Calculated properties

When C6 Mo2 Si3 W1 (P3m1, #156) is calculated with DFT-HSE06, the near-Fermi-level density of states (DOS, window half-width ≈ 0.4 eV) is 0.302 states/eV per atom.
We ran DFT-PBEsol on Al3 Ga3 Pd4 (Pm, #6) (Pm order with 50% unlike pairs) and found that its near-Fermi-level density of states (DOS, window half-width ≈ 0.4 eV) is 0.259 states/eV per atom and its energy relative to the P2/c ordering is 1.765 meV atom⁻¹.
When Ag2 Li7 Mg5 Ni4 (Cm, #8) (+1% biaxial strain in the (001) plane) is calculated with DFT-PBEsol, the near-Fermi-level density of states (DOS, window half-width ≈ 0.4 eV) is 0.419 states/eV per atom, the E_strain is 1.000 meV atom⁻¹ and the avg. in-plane stress (+ = tension) is 1.065 GPa.
We ran DFT-HSE06 on Ge1 La1 Mn1 (Pmmn, #59) (spins 90° spiral) and found that its near-Fermi-level density of states (DOS, window half-width ≈ 0.4 eV) is 0.427 states/eV per atom and its maximum local spin moment is 3.857 μB. Measurements on Ge1 La1 Mn1 (P4/nmm) find an ordered moment of 3.58 μB (for Mn, 2 K, neutron powder diffraction).
We ran DFT-r2SCAN on Co2 Ge1 Mo1 Si2 Ti3 (Amm2, #38) and found that its near-Fermi-level density of states (DOS, window half-width ≈ 0.4 eV) is 0.557 states/eV per atom and its energy relative to the Pm ordering is 48.96 meV atom⁻¹.
We ran DFT-PBEsol on Hf2 Ni12 Si7 (P-3, #147) and found that its near-Fermi-level density of states (DOS, window half-width ≈ 0.4 eV) is 0.497 states/eV per atom.
We ran DFT-r2SCAN on La2Ag3Al (Fmmm) (+6.75% shear strain between [001] and [010]) and found that its near-Fermi-level density of states (DOS, window half-width ≈ 0.4 eV) is 0.745 states/eV per atom, its E_strain is 8.935 meV atom⁻¹ and its shear stress component is 1.737 GPa.
When Mg4HfZrFe2Rh8 (I4/mmm) is calculated with DFT-PBEsol (remark: doubtful: the average over energy may be far from the value at the Fermi level itself, and can even change the other way), the near-Fermi-level density of states (DOS, window half-width ≈ 0.4 eV) is 0.376 states/eV per atom and the near-EF spin polarization is -7.00 %.
We ran GFN1-xTB (tight binding) on NbSe2 (P63/mmc) (-3% biaxial strain in the (0001) plane) and found that its near-Fermi-level density of states (DOS, window half-width ≈ 0.4 eV) is 0.975 states/eV per atom, its E_strain is 10.42 meV atom⁻¹ and its avg. in-plane stress (+ = tension) is -3.362 GPa.
We ran OFR2 on Al1 Hf1 Pd6 (Amm2, #38) and found that its near-Fermi-level density of states (DOS, window half-width ≈ 0.4 eV) is 0.498 states/eV per atom.
When Ba3 Ca1 Ge2 O9 (P-3m1, #164) is calculated with BEEF-vdW, the near-Fermi-level density of states (DOS, window half-width ≈ 0.4 eV) is 0.737 states/eV per atom.
When Ba1 Ge2 Pd1 Rh1 (C2, #5) is calculated with DFT-r2SCAN, the near-Fermi-level density of states (DOS, window half-width ≈ 0.4 eV) is 0.541 states/eV per atom and the energy relative to the I-4m2 ordering is -12.50 meV atom⁻¹.
When C2 Hf3 Nb1 Si2 (P-6m2, #187) is calculated with EV93, the near-Fermi-level density of states (DOS, window half-width ≈ 0.4 eV) is 0.388 states/eV per atom.
We ran DFT-r2SCAN on Ir1 Pt12 Rh3 (Imm2, #44) (on the lattice of IrRh3Al12) and found that its near-Fermi-level density of states (DOS, window half-width ≈ 0.4 eV) is 1.391 states/eV per atom.
When C6 Pb2 Si3 Sn1 (P1, #1) is calculated with optB88-vdW, the near-Fermi-level density of states (DOS, window half-width ≈ 0.4 eV) is 0.106 states/eV per atom.
We ran DFT-HSE06 on tricobalt phosphide (I-4, #82) (on the lattice of Mn3P) and found that its near-Fermi-level density of states (DOS, window half-width ≈ 0.4 eV) is 0.223 states/eV per atom, its near-EF spin polarization is -6.58 % and its maximum local spin moment is 1.956 μB.